Computed values

* lithium aluminum telluride in No. 122: PET-OMAD-S (machine-learned potential) highest zone-center phonon frequency of the computed cell 337.2 1/cm
* MgTiPtPd in No. 216: DFT (PBEsol) ΔHf -0.75 eV per atom
* V8NiPd2Pt in No. 12: vdW-DF-cx (remark: doubtful: it includes the strain energy of another functional's geometry) mixing energy relative to V4NiPd and V4PdPt in the Cmmm structure 4.736 meV/atom
* Sc3AlN in No. 65: MACE-MPA-0 (machine-learned potential) volume 17.3 Å^3/atom
* Ti2Cr in No. 63, under biaxial strain of -1.5% in the (001) plane: SevenNet-l3i5 (machine-learned potential) volume 14.8 Å^3/atom
* Na2LiInBrCl5 in No. 1: r2SCAN meta-GGA highest zone-center phonon frequency of the computed cell 280.5 1/cm, mixing energy relative to Na2LiInBr6 and Na2LiInCl6 in the R3 structure 1.640 meV/atom
* In4AlSb5 in I-4m2: PET-OMat-S (machine-learned potential) bulk elastic modulus 41 GPa
* VPd2Pt in No. 123, (100) in-plane biaxial strain of -2.4%, no out-of-plane cell relaxation: r²SCAN+SOC average DOS within approximately ±0.2 eV of the Fermi level 0.833 states/eV per atom, largest local magnetic moment (spin contribution) 1.577 μ_B, maximum on-site orbital magnetic moment (absolute value) 0.061 μ_B
* Ti4W in No. 87: r2SCAN meta-GGA lowest zone-center optical phonon frequency (negative if imaginary) 74.80 1/cm
* Cs2AgRhCl6 in No. 164: PET-OMAD-S (machine-learned potential) ΔHf -1.23 eV per atom
* GdIr in No. 194: HISS net spin moment 3.59 μ_B/atom
* ordered BaTeSe0.5S0.5 in No. 1, under biaxial strain of -1.2% in the (001) plane: DFT (PBEsol) lowest zone-center optical phonon frequency (negative if imaginary) 30.46 1/cm
* molybdenum diarsenide in No. 12, under +2.25% shear between [001] and [010]: AM05 calculated E_gap 0.00 eV; vs experiment: unstrained MoAs2 (C2/m): band gap 0 eV (a metal, no gap)
* Nb2VS3 in R32: TM ΔHf -1.03 eV per atom
* Ca4GeS5 in I4: HSE06 hybrid DFT volume 22.8 Å^3/atom
* YCu4In in No. 216: PET-OMAD-S (machine-learned potential) G_VRH 50.54 GPa, Hill-averaged Young's modulus 130.1 GPa, elastic stiffness coefficient c11 152.8 GPa, elastic stiffness coefficient c12 76.12 GPa, elastic stiffness coefficient c44 60.83 GPa, Poisson's ratio νH in the Hill approximation 0.287
* gallium arsenate in No. 141: r2SCAN meta-GGA (remark: doubtful: two programs disagree under PBEsol) birefringence Δn (ne − no) 0.140
* CrIr in No. 51: DFT (PBEsol) lowest zone-center optical phonon frequency (negative if imaginary) 107.7 1/cm
* CaAgZnSi2 in No. 119, (001) in-plane biaxial strain of +3%, no out-of-plane cell relaxation: DFT-LDA lowest zone-center optical phonon frequency (negative if imaginary) 60.46 1/cm
* BaZnSi3 in No. 119: DFT (PBEsol) ρ(300 K) 30.3 μΩ-cm
* BeCd2ZnS4 in No. 160: PET-OMAD-S+D3(BJ) (machine-learned potential) bulk elastic modulus 72 GPa
* SiC in I212121, +0.5% biaxial strain in the (001) plane: non-SCC DFTB (tight binding) E(ε) − E(0) 0.600 meV/atom, mean in-plane normal stress in the tension-positive convention 1.622 GPa
* AgCu2Sn2 in P-6m2: DFT-LDA average DOS within approximately ±0.2 eV of the Fermi level 0.346 states/eV per atom, G_VRH 12.12 GPa, Hill-averaged Young's modulus 34.92 GPa, elastic stiffness coefficient c11 125.8 GPa, elastic stiffness coefficient c12 118.6 GPa, elastic stiffness coefficient c13 52.07 GPa
* ordered Sc0.5Al0.5N in No. 156: r2SCAN meta-GGA calculated E_gap 3.45 eV
* CaZnO2 in No. 115: r²SCAN+D3(BJ) calculated direct gap Eg,dir 2.422 eV
* Pb3MgS4 in No. 38: r²SCAN0+SOC (remark: doubtful: the k-points may have missed a band edge, or a crossing of bands) calculated direct gap Eg,dir 2.158 eV
* Ti2NbB2 in No. 127, in the Ti2VB2 lattice: DFT (PBEsol) ρ(300 K) 25.8 μΩ-cm
* MnCo2AgN in No. 123: PBEsol+SOC average DOS within approximately ±0.2 eV of the Fermi level 0.935 states/eV per atom, largest local magnetic moment (spin contribution) 3.248 μ_B, maximum on-site orbital magnetic moment (absolute value) 0.038 μ_B
* CaLa2PtAl3Ge2 in No. 38: PET-OMat-S (machine-learned potential) ΔHf -0.81 eV per atom
* diiron carbide in No. 140, in the Fe2B lattice: r2SCAN meta-GGA average distance from each atom to its closest neighbor 2.149 angstrom, average C-site bond length (10 nearest neighbors) 2.155 angstrom
* Co2FeAl in No. 123: DFT (PBEsol) elastic stiffness coefficient c12 79.57 GPa, elastic stiffness coefficient c13 165.3 GPa, elastic stiffness coefficient c33 276.4 GPa, elastic stiffness coefficient c44 160.4 GPa, largest local magnetic moment (spin contribution) 2.723 μ_B, Poisson's ratio νH in the Hill approximation 0.277; vs experiment: CoFe0.5Al0.5 (Pm-3m): ordered moment 2.68 μB (film, 10 nm, for Fe, 300 K, XMCD sum rules)
* ZrSiC2 in No. 156: SOGGA11 (remark: doubtful) ε(0) 21.6